Simulation summary

Q: What does HSE give for a (001) slab of TiGe2O6 [C2] (17.6 Å thick)?
A: The theoretical band gap is 5.69 eV.

Task: estimate the GGA-PBEsol result for Zn2MgCdO4 [Amm2].
Answer: theoretical band gap 0.66 eV

Q: What does r2SCAN+SOC give for TiHfGe2Si2 [F222]?
A: The theoretical band gap is 0.00 eV.

Task: estimate the GGA-PBE result for a (110) slab of HgMgS2 [P4/mmm] (13.6 Å thick).
Answer: theoretical band gap 0.00 eV

Experimentally, bulk TiSi (Pnma) has a band gap of 0 eV (metallic, no gap).
Q: What does GGA-PBEsol give for the (010) surface of FeB-type TiSi [Pnma] (10.9 Å film)?
A: The theoretical band gap is 0.00 eV.

Q: What does PBE0@PBE give for a (10-10) slab of CaCsBr3 [P63/mmc] (13.4 Å thick)?
A: The theoretical band gap is 6.58 eV.

Task: estimate the r²SCAN result for BaSrZrSnO6 [Pmmm].
Answer: theoretical band gap 4.28 eV

Q: What does HSE06@PBE give for a (001) slab of HfOS [P213] (5.6 Å thick)?
A: The theoretical band gap is 3.76 eV.

Task: estimate the GGA-PBE result for a (110) slab of Al2NiRu [P4/mmm] (6.4 Å thick).
Answer: theoretical band gap 0.00 eV

When Cd0.2Zn0.8Se (alloy, zincblende, F-43m) is measured, the band gap is 2.37 eV (film, 300 K, spectroscopic ellipsometry).
Task: estimate the DFT-LDA result for a (100) slab of Zn4CdSe5 [I-4m2] (6.2 Å thick).
Answer: theoretical band gap 1.77 eV

Task: estimate the HSE06@PBE result for a (11-20) slab of YLaO3 [P3m1] (3.8 Å thick).
Answer: theoretical band gap 4.30 eV

Q: What does r²SCAN give for ScLaY2Si4O14 [C2]?
A: The theoretical band gap is 5.37 eV.